Calculated properties

Task: estimate the r²SCAN result for V5Mn6Ga (Immm).
Answer: elongation of the Wulff shape 1.02, equilibrium morphology flatness 1.02, average surface energy of the equilibrium crystal shape 2.06 J m-2, formation energy ΔE_f for a 5 nm crystallite -0.040 eV atom⁻¹ and particle sphericity from the Wulff construction 0.95

Q: What does r²SCAN give for the KNbN2(101) surface (Pbca)?
A: The surface energy γ is 1.54 J m-2.

Task: estimate the r2SCAN+rVV10 result for Sr4PtO6 (R-3c).
Answer: volume per atom 14.7 A^3/atom
Measurements on it find a volume of 14.81 Å³/atom (diffraction).

Task: estimate the r2SCAN+U result for Ca3CoRhO6 (C2/c) (remark: the magnetic order is undecided).
Answer: net magnetic moment μ 0.00 Bohr magnetons per atom
When Ca3CoRhO6 (R-3c) is measured, the saturation moment per atom is 0.3636 μB (in a saturating field, field-induced saturation magnetisation).

Task: estimate the r²SCAN result for CsBaAsS4 (Pnma).
Answer: bulk modulus K 20 GPa

Task: estimate the the study of doping limits (r2SCAN, against HSE06's band edges) result for wurtzite-stannite Cu2ZnGeS4 (Pmn21).
Answer: upper limit of the Fermi level under n-type doping, measured down from the CBM 0.91 eV and VBM-referenced Fermi energy at the hole-doping limit 0.19 eV

Q: What does r²SCAN give for Sr3Si4 (Immm)?
A: The formation enthalpy is -0.48 eV atom⁻¹.

Task: estimate the GGA-PBEsol result for LiYGe (P-62m).
Answer: crystallographic density D_x 4.71 g/cm³, energy relative to the most stable decomposition products -76 meV atom⁻¹ and total DOS at the Fermi energy 0.07 per eV per atom

Q: What does the study of doping limits (r2SCAN, against HSE06's band edges) give for Sr6ZrO8 (Fm-3m)?
A: The upper limit of the Fermi level under n-type doping, measured down from the CBM is -0.05 eV and the VBM-referenced Fermi energy at the hole-doping limit is 1.63 eV.

Q: What does r2SCAN+rVV10 give for Ca2PbO4 (Pbam)?
A: The volume per atom is 13.7 A^3/atom.
As measured, it has a volume of 13.73 Å³/atom (diffraction).

Q: What does r²SCAN give for the Fe3Rh4Ge(112) surface (P4/mmm)?
A: The r²SCAN adsorption energy of H is -0.746 eV.

Q: What does HSE give for Ga7SbSi8O28 (P1)?
A: The calculated E_g (with SOC) is 4.26 eV.

Task: estimate the r²SCAN result for the Ag7Cr8Hf8SnS32(101) surface (Fmm2).
Answer: surface energy γ 0.55 J m-2

Q: What does r²SCAN give for Ag2CuAsS4 (I-4)?
A: The formation enthalpy is -0.19 eV atom⁻¹.

Task: estimate the r²SCAN result for InGaO2 (Pbca).
Answer: crystallographic density D_x 6.03 g/cm³, energy relative to the most stable decomposition products 183 meV atom⁻¹ and cohesive energy per atom 4.24 eV atom⁻¹

Q: What does r2SCAN+rVV10 give for the In5As3Se3(010) surface (Pmm2)?
A: The surface energy γ is 0.61 J m-2.

Task: estimate the r²SCAN result for CaY2S4 (Pnma).
Answer: shear modulus G 33 GPa and Young's modulus of elasticity 84 GPa

Q: What does r2SCAN+rVV10 give for ScInS3 (I41/amd) (no spin)?
A: The volume per atom is 23.1 A^3/atom.

Task: estimate the r2SCAN+rVV10 result for cubic CdS (F-43m).
Answer: bulk modulus K 63 GPa
In the lab, CdS (P63mc) shows a bulk modulus of 64.3 GPa.

Task: estimate the r2SCAN+rVV10 result for the Cu2Ga2Te3Se(210) surface (C2).
Answer: surface energy γ 0.55 J m-2

Q: What does r²SCAN give for the (112) surface of CdInAlO4 (Cmcm)?
A: The surface energy γ is 1.03 J m-2.

Q: What does r²SCAN give for Zr2MoSi2 (P4/mbm)?
A: The shear modulus G is 110 GPa and the Young's modulus of elasticity is 272 GPa.

Q: What does r2SCAN+rVV10 give for HgCd2Se2S (Imm2)?
A: The shear modulus G is 14 GPa and the Young's modulus of elasticity is 39 GPa.

Task: estimate the HSE result for Tb(SeO3)Cl (Pnma) (remark: 4f levels left out).
Answer: calculated E_gap 5.98 eV